HfTiNbGe [P4mm] / DFT-HSE06 (remark: without LO-TO splitting) / top optical phonon: 262 cm⁻¹
NbNi4 [R-3m, rhombohedral] / DFT-HSE06 (remark: doubtful: the cell isn't fully relaxed) / density of states within about 0.2 eV of the Fermi level: 0.462 states/eV per atom / spin polarisation near the Fermi level: -26.48 % / largest spin moment on one atom: 0.938 μB
C17H10N5O8S4 [P-1, triclinic] / PBEsol+D3(BJ) (remark: doubtful) / mean electron mass: 6.83 electron masses
AlCrRh4Ga2 [P4/mmm, tetragonal] / r²SCAN+rVV10 / energy of formation: -0.73 eV per atom
NiCo6Al [P4/mmm, tetragonal] / DFT-PBEsol (remark: without LO-TO splitting) / top optical phonon: 357 cm⁻¹
cesium manganese tribromide (CsMnBr3) [P63/mmc, hexagonal], -1% biaxial strain parallel to (0001) / HISS (remark: not the ground state) / mean electron mass: 0.98 electron masses
Ag8In2SnPbSb4 [Cmmm, orthorhombic] / DFT-r2SCAN (remark: doubtful) / density of states within about 0.4 eV of the Fermi level: 0.338 states/eV per atom
AlSCl [R3m, rhombohedral], under uniaxial strain of +1.6% in the [11-20] direction / HSE06+D3 / onset of strong absorption (10 per μm): 6.023 eV / reflectance at 589 nm: 9.995 % / refractive index at 589 nm: 1.925 / extinction coefficient at 589 nm: 0.000 / refractive index at 193 nm: 2.692 / extinction coefficient at 193 nm: 0.287
ZrTiSn2S8 [C2/m, monoclinic] / PET-OMAD-S (machine-learned potential) / shear modulus (Hill average): 25.00 GPa / Young's modulus (Hill average): 61.73 GPa / Poisson's ratio (Hill average): 0.234 / longitudinal speed of sound in a polycrystal: 4.253 km/s / transverse speed of sound in a polycrystal: 2.505 km/s / elastic Debye temperature: 295.0 K
Zn5HgS6 [P1, triclinic] / PET-OMAD-S (machine-learned potential) / energy of formation: -0.56 eV per atom
Sn3Ge3Se5Te [P4mm], +0.8% biaxial strain in the (001) plane / SOGGA11 / energy relative to the unstrained cell: 1.568 meV/atom / mean in-plane stress, positive in tension: 1.567 GPa
Zr3NbFe2 [P4/mmm, tetragonal] / r²SCAN+rVV10 / density of states within about 0.2 eV of the Fermi level: 0.635 states/eV per atom
In3Ga5Se5S3 [P3m1, trigonal] / r²SCAN+D3(BJ) / mean electron mass: 0.16 electron masses
ScMnCu2 [P4/mmm, tetragonal] / DFT-PBEsol / volume: 13.7 Å³ per atom
dichromium tritelluride (Cr2Te3) [R-3, rhombohedral] / PBEsol+SOC / density of states within about 0.2 eV of the Fermi level: 0.340 states/eV per atom / largest spin moment on one atom: 3.135 μB / largest orbital moment on one atom, in size: 0.026 μB [observed: Cr2Te3 (trigonal, Cr-deficient NiAs-type, P-31c): ordered moment 2.6 μB (for Cr, neutron diffraction)]
B-tantalum(V) oxide, +1% biaxial strain parallel to (100) / DFT-r2SCAN / theoretical smallest direct gap: 3.769 eV [observed: unstrained Ta2O5 (Amm2): band gap 4.0 eV (powder, diffuse reflectance)]
Li3UO4 [Cmmm, orthorhombic] / DFT-HSE06 / largest spin moment on one atom: 0.816 μB
La2AgAuIn4 [Amm2] / DFT-PBEsol / density of states within about 0.2 eV of the Fermi level: 0.451 states/eV per atom / shear modulus (Hill average): 33.54 GPa / Young's modulus (Hill average): 87.46 GPa / Poisson's ratio (Hill average): 0.304 / longitudinal speed of sound in a polycrystal: 3.636 km/s / transverse speed of sound in a polycrystal: 1.931 km/s
LiBaSbICl5 [P1] / DFT-PBEsol / hole mass (harmonic mean over directions): 1.612 m_e
KOsOCl4 [C2/m, monoclinic] / HSE06+D3(BJ) (remark: doubtful: the k-mesh, or the interpolation on it, may be too coarse) / net moment: 0.14 μB per atom
Sr2SnP2 [Immm] / PET-OMAD-S (machine-learned potential) / bulk modulus: 53 GPa
C18H4Cl4As4S4 [P-1, triclinic], under uniaxial strain of +3% in the [001] direction / PET-OMat-S+D3(BJ) (machine-learned potential) / energy relative to the unstrained cell: 1.495 meV/atom / uniaxial stress, positive in tension: 1.105 GPa
RbIrS2 [P-3m1, trigonal] / DFT-HSE06 / theoretical band gap: 2.37 eV
ScAuGa [P-62m, hexagonal] / SCAN / theoretical band gap: 0.00 eV